P3Se2S (P-3m1); PET-MAD-S 1.6 (machine-learned potential); bulk modulus 85 GPa
AgCuCrF6 (No. 102); PBE+U; lattice constant a 4.953 Å; lattice constant c 9.864 Å
zinc-blende InP; DFT-HSE06; calculated band gap 1.46 eV; vs expt.: band gap 1.35 eV (cubic (-43m))
Hf2Zr3TiN6 (Cm); PET-MAD-S 1.6 (machine-learned potential); volume 11.6 Å³ per atom
WMoS2Se2 (P-6m2), -0.5% biaxial strain in the (0001) plane; PBE+D3(BJ); lattice constant a 3.195 Å; lattice constant c 12.48 Å; density 7.557 g/cm³; mean distance to the nearest neighbour 2.464 Å; shortest distance from S to its first shell of neighbours 2.416 Å; longest distance from S to its first shell of neighbours 2.416 Å
Rh2S3 (No. 167), at 3 GPa; vdW-DF; volume 17.2 Å³ per atom; vs expt.: Rh2S3 (Pbcn) at ambient pressure: volume 15.54 Å³/atom (diffraction)
InAl5 (No. 12); DFT-PBEsol; volume 17.7 Å³ per atom
FeNiGe2O6 (No. 148); DFT-PBE (remark: not the ground state; doubtful); lattice constant c 15.27 Å
GdGaO3 (No. 167); DFT-HSE06; largest spin moment on one atom 6.852 μB
MnFe3 (P-6m2); DFT-PBE (remark: doubtful); mean Fermi velocity 3.308 10⁵ m/s
V2H (C2/m); AM05; density of states within about 0.2 eV of the Fermi level 0.738 states/eV per atom; mean Fermi velocity 3.296 10⁵ m/s
ordered Mg0.5Zn0.5O (No. 156), +3% uniaxial strain along [0001]; DFT-PBEsol; calculated smallest direct gap 1.626 eV; vs expt.: Mg0.5Zn0.5O (alloy, P63mc): band gap 4.5 eV (film)